Simulation summary

Cd2SeTe (P-4m2) (+1% biaxial strain in the (001) plane) was studied in DFT (PBEsol) (remark: without LO-TO splitting), where its highest zone-center phonon frequency equals 168 cm⁻¹.
FeNiO2 (C2/m) (biaxially strained by -1% in the (100) plane) was studied in revPBE (remark: doubtful), where its density of states within about 0.4 eV of the Fermi level equals 0.760 states/eV per atom.
CaPbF4 (R-3m) was studied in PET-MAD-S 1.6 (machine-learned potential) (remark: without LO-TO splitting), where its highest zone-center phonon frequency equals 323 cm⁻¹.
HfZr3O8 (P-42m) was studied in DFT (PBE), where its energy relative to the Amm2 order equals 0.077 meV/atom.
Al2TeSe (Fmmm) was studied in DFT (PBE), where its volume equals 26.2 Å³ per atom.
A sheet of HfZr2Se5Te was studied in PW91 (remark: doubtful), where its density of states within about 0.2 eV of the Fermi level equals 0.138 states/eV per atom.
W2MoSi6 (Fmmm) (+1.6% uniaxial strain along [010]) was studied in DFT (PBE), where its longest distance from Si to its first shell of neighbours equals 2.680 Å and its mean transverse strain equals -0.271 %.
Within DFT (PBEsol), CeRhCd2In3 (P-4m2) (+3% biaxial strain in the (100) plane) is found to have a lattice constant c of 7.659 Å, a density of 8.260 g/cm³, a mean distance to the nearest neighbour of 2.873 Å, a shortest distance from Rh to its first shell of neighbours of 2.683 Å, a longest distance from Rh to its first shell of neighbours of 2.819 Å and a strain normal to the (100) plane of -2.161 %.
InGa3N4 (P3m1) was studied in DFT (PBEsol), where its hole mass (harmonic mean over directions) equals 0.398 m_e.
Within DFT (PBE), Ta2NbN3 (Cm) (biaxially strained by -2.4% in the (001) plane) is found to have a longest distance from Ta to its first shell of neighbours of 2.269 Å and a strain normal to the (001) plane of 1.469 %.
Within DFT (PBEsol), HfTa2C3 (Immm) (biaxially strained by +1.5% in the (001) plane) is found to have a volume of 11.6 Å³ per atom.
Within GW (G0W0@PBEsol), h-boron nitride (P63/mmc) (biaxially strained by +1.2% in the (0001) plane) is found to have a calculated smallest direct gap of 4.995 eV. Experiment gives BN (hexagonal (layered), P63/mmc) a smallest direct gap of 6.42 eV (film, 300 K, photocurrent excitation spectroscopy).
YCuMn3O8 (P3m1) was studied in PBE+U, where its formation energy equals -2.08 eV per atom.
HfTaSi (Ima2) was studied in DFT (PBEsol), where its volume equals 16.9 Å³ per atom.
CdHgSTe (R3m) was studied in PET-OMat-S (machine-learned potential), where its lowest optical phonon at the zone centre (negative if imaginary) equals 16.31 cm⁻¹.
Within DFT (PBEsol), Li4CaN2 (I41/amd) (+2.4% biaxial strain in the (001) plane) is found to have a strain normal to the (001) plane of -1.109 %.